Within optB88-vdW, rubidium bromide (No. 221) ((001) biaxial strain, ε = -1%) is found to have an average volume per atom of 34 Å3/atom. Measurements on unstrained RbBr (Fm-3m) find a volume of 40.65 Å³/atom (diffraction).

cubic strontium titanium oxide was studied in WC, where its average volume per atom equals 12 Å3/atom. Experiment gives it a volume of 11.85 Å³/atom (diffraction).

the lead hafnium titanium oxide Pb₂HfTiO₆ (No. 25) ((100) biaxial strain, ε = +2.4%) was studied in DFT-PBE, where its average volume per atom equals 14 Å3/atom.

Within DFT-PBEsol, Mg2YCP (P4mm) is found to have an average volume per atom of 18 Å3/atom.

ThSbTe (P4/nmm) was studied in r2SCAN+SOC, where its average volume per atom equals 30 Å3/atom.

CaF2-type cobalt disilicide was studied in optB88-vdW, where its average volume per atom equals 13 Å3/atom. When it is measured, the volume is 12.87 Å³/atom (diffraction).

rocksalt lanthanum monotelluride was studied in DFT-PBE, where its average volume per atom equals 34 Å3/atom. In the lab, it shows a volume of 32.91 Å³/atom (diffraction).

the hafnium titanium niobium nitride HfTi₂NbN₄ (No. 10) (at a pressure of 4 GPa) was studied in PW91, where its average volume per atom equals 10 Å3/atom.